Task: estimate the PBEsol result for rhombohedral Pd2AgB (#160).
Answer: density of states within about 0.2 eV of the Fermi energy 0.239 states/eV per atom, Fermi velocity averaged over the Fermi surface 8.076 10⁵ m/s, modulus of rigidity (Hill average) 33.30 GPa, VRH Young's modulus 92.79 GPa, C11 170.2 GPa and C12 111.5 GPa

Task: estimate the r²SCAN result for Ti4ZrN4 (I4/m) (-4.5% biaxial strain in the (001) plane) (remark: doubtful: the average over energy may be far from the value at the Fermi level itself, and can even change the other way).
Answer: density of states within about 0.2 eV of the Fermi energy 0.420 states/eV per atom

Q: What does r²SCAN give for tetragonal InCuAsO4 (#82)?
A: The density of states within about 0.2 eV of the Fermi energy is 0.234 states/eV per atom.

Task: estimate the r2SCAN+rVV10 result for orthorhombic iron monoboride (#62) (lattice fixed to that of VB).
Answer: density of states within about 0.2 eV of the Fermi energy 0.493 states/eV per atom, spin polarization P close to the Fermi level -44.90 % and largest on-site spin moment 2.455 μB
In experiments on unstrained FeB (Pnma), the ordered moment is 1.1 μB (for Fe, 4 K, magnetisation).

Task: estimate the PBEsol result for TiHfNi (Fmmm) (on the lattice of TiTaNi).
Answer: density of states within about 0.2 eV of the Fermi energy 1.089 states/eV per atom, ħω_p (directional average) 2.657 eV and directionally averaged resistivity–mean free path product 16.21 10⁻¹⁶ Ω m²

Q: What does vdW-DF-C09 give for tetragonal VTaAl6 (#123) (remark: doubtful: the average over energy may be far from the value at the Fermi level itself, and can even change the other way)?
A: The density of states within about 0.2 eV of the Fermi energy is 0.185 states/eV per atom.

Task: estimate the PBEsol result for orthorhombic AlZrTa (#67).
Answer: density of states within about 0.2 eV of the Fermi energy 1.049 states/eV per atom, modulus of rigidity (Hill average) 30.95 GPa, VRH Young's modulus 85.64 GPa, ħω_p (directional average) 4.891 eV, directionally averaged resistivity–mean free path product 9.404 10⁻¹⁶ Ω m² and Poisson's ratio (Hill) 0.383

Task: estimate the LDA+SOC result for cubic IrRhCdIn (#216).
Answer: density of states within about 0.2 eV of the Fermi energy 0.341 states/eV per atom, Fermi velocity averaged over the Fermi surface 6.531 10⁵ m/s, modulus of rigidity (Hill average) 71.80 GPa, VRH Young's modulus 192.4 GPa, C11 249.5 GPa and C12 175.5 GPa

Q: What does AM05 give for orthorhombic Pb2Ge3C (#44)?
A: The density of states within about 0.2 eV of the Fermi energy is 0.369 states/eV per atom.

Task: estimate the PBEsol result for tetragonal ZnTi (#129).
Answer: density of states within about 0.2 eV of the Fermi energy 0.797 states/eV per atom, Fermi velocity averaged over the Fermi surface 2.896 10⁵ m/s, ħω_p (directional average) 4.452 eV, basal-plane Drude plasma energy ħω_p 4.872 eV, intraband plasma energy for polarisation parallel to the c axis 3.460 eV and directionally averaged resistivity–mean free path product 10.57 10⁻¹⁶ Ω m²

Q: What does PBEsol give for rhombohedral Hf2CSn (#166)?
A: The density of states within about 0.2 eV of the Fermi energy is 0.482 states/eV per atom, the Fermi velocity averaged over the Fermi surface is 5.249 10⁵ m/s, the ħω_p (directional average) is 5.121 eV, the basal-plane Drude plasma energy ħω_p is 5.839 eV, the intraband plasma energy for polarisation parallel to the c axis is 3.235 eV and the directionally averaged resistivity–mean free path product is 12.18 10⁻¹⁶ Ω m².

Task: estimate the optB86b-vdW result for tetragonal LaOsSi3 (#107).
Answer: density of states within about 0.2 eV of the Fermi energy 0.377 states/eV per atom

Task: estimate the optPBE-vdW result for trigonal RuIrNiAl3 (#156) (lattice fixed to that of RuCoNiAl3).
Answer: density of states within about 0.2 eV of the Fermi energy 0.439 states/eV per atom

Task: estimate the HSE06 result for tetragonal ScZrV2Sb2 (#107).
Answer: density of states within about 0.2 eV of the Fermi energy 0.419 states/eV per atom, modulus of rigidity (Hill average) 62.51 GPa, VRH Young's modulus 161.4 GPa, C11 174.0 GPa, C12 101.5 GPa and C13 97.83 GPa

Task: estimate the HSE06 result for hexagonal CaAg2Ga3 (#191) (lattice fixed to that of CaPd2Ga3) (remark: doubtful: the k-mesh, or the interpolation on it, may be too coarse).
Answer: density of states within about 0.2 eV of the Fermi energy 0.244 states/eV per atom

Task: estimate the HISS result for rutile-type iridium(IV) oxide (+1% [100] uniaxial strain).
Answer: density of states within about 0.2 eV of the Fermi energy 0.359 states/eV per atom, strain-induced change in total energy 0.444 meV/atom and uniaxial stress σ (positive in tension) 1.425 GPa